| crystal | space group | case | experiment | theory | remark | result |
|---|---|---|---|---|---|---|
| hexagonal diamond (C) | - | - | C (diamond): smallest direct gap = 7.3 eV (E0' transition) | HSE06@PBE | - | computed min. direct gap 6.267 eV |
| inverse spinel MgFe₂O₄ | Imma | Zn_Mg center, 1 in 4 | - | DFT-PBEsol | - | net μ_spin per cell 0.003 Bohr magnetons; maximum atom-resolved spin moment 3.678 Bohr magnetons |
| CuPt-ordered In₀.₅Ga₀.₅Sb | - | - | - | PET-MAD-S 1.6+D3(BJ) (machine-learned potential) | - | ΔH_f -0.19 eV atom⁻¹ |
| Ti₄Co₇Ge₆ | Im3̄m | Ge_Co× center (6-fold site), 34-atom cell | - | MS2 | doubtful | mean density of states in a window of roughly ±0.4 eV centred on E_F 0.803 states/eV per atom |
| KInSn | F-43m | neutral Sn vacancy, 24-atom cell, from the pure elements | - | PBE+D3 | doubtful: it includes the strain energy of another functional's geometry | formation energy E_f -0.01 eV |
| YLuO₃ (112̄0) surface | P3̄m1 | 5.4 Å film | - | DFT-PBE | - | computed electronic band gap 2.03 eV |
| ZnSb2O4 | P42/mbc | Cu substituting for Zn, 1 in 4 | - | PBE+D3(BJ)+U | - | net μ_spin per cell 1 Bohr magnetons; maximum atom-resolved spin moment 0.690 Bohr magnetons |
| ordered InSe₀.₅S₀.₅ | R3m | two-dimensional (2D) nanosheet, 4 layers | - | r2SCAN+D4 | - | CBM effective mass 0.19 mₑ |
| hexagonal Pd₂Si (101̄0) surface | - | 22.4 Å film | - | DFT-PBEsol | - | surface formation energy 1.71 J m-2 |
| CrSnO₄ | Cmmm | - | - | DFT-PBEsol | without LO-TO splitting | ω_max(Γ) 757 cm⁻¹ |
| Cd₄S₂SeTe | R3m | - | - | DFT-PBE | doubtful: it includes the strain energy of another functional's geometry | ΔH_f -0.55 eV atom⁻¹ |
| ordered PtSe₁.₅Te₀.₅ | P3m1 | - | - | r2SCAN+D3(BJ) | - | mean density of states in a window of roughly ±0.4 eV centred on E_F 0.285 states/eV per atom |
| ordered Mg₀.₅Cd₀.₅F₂ | Cmmm | - | - | DFT (LDA) | - | computed min. direct gap 4.179 eV |
| ordered W₀.₂₅Mo₀.₇₅Te₂ | Imm2 | - | - | HSE03 | doubtful: the step to a band edge, which was taken from another method's bands, may not hold here | computed widest DOS gap near the Fermi level E_F 1.023 eV; computed HOMO-LUMO gap 1.023 eV |
| GeSi₂N₄ | P2₁/m | Cuᵢ× center, 28-atom cell, from the pure elements | - | SevenNet-l3i5 (machine-learned potential) | - | formation energy E_f 2.19 eV |
| HgZnSeTe (112̄0) surface | P3m1 | 6.5 Å film | - | DFT-PBEsol | - | E_vac − E_CBM 4.15 eV |
| In₂GaAlAs₂N₂ | Pm | - | - | DFT (LDA) | - | mean density of states in a window of roughly ±0.4 eV centred on E_F 0.091 states/eV per atom; mixing enthalpy with respect to Pm In₂GaAlN₄ and Pm In₂GaAlAs₄ 149.0 meV atom⁻¹ |
| La₁₀Sn₆ICl | P3̄1m | - | - | r2SCAN+rVV10 | - | mean density of states in a window of roughly ±0.4 eV centred on E_F 0.761 states/eV per atom |
| Ti₂Ta₂Si₃Ge | Pm | As_Ge center, 1 in 4 | - | DFT-r2SCAN | - | substitution energy E_sub -0.18 eV |
| AuCu2AsSe2S2 | Cmm2 | - | - | DFT (LDA) | doubtful: it includes the strain energy of another functional's geometry | ΔH_f -0.07 eV atom⁻¹ |
| zinc-blende ZnTe (110) surface | - | 6.6 Å film | ionisation energy = 5.75 eV ((110) face) | DFT (LDA) | - | ionization potential 5.31 eV |
| PbZnS₂ (112̄0) surface | R3m | 7.8 Å film | - | WC | - | E_vac − E_CBM 3.50 eV |
| MgGeO₃ | C2/m | - | MgGeO3 (R-3): bulk modulus = 180 GPa (single crystal, high-pressure single-crystal X-ray diffraction) | MACE-MPA-0+D3(BJ) (machine-learned potential) | - | bulk modulus 142 GPa |
| NaLi₃Sb₂Nb₂O₁₂ | R3 | - | - | DFT-PBE | - | CBM effective mass 0.70 mₑ |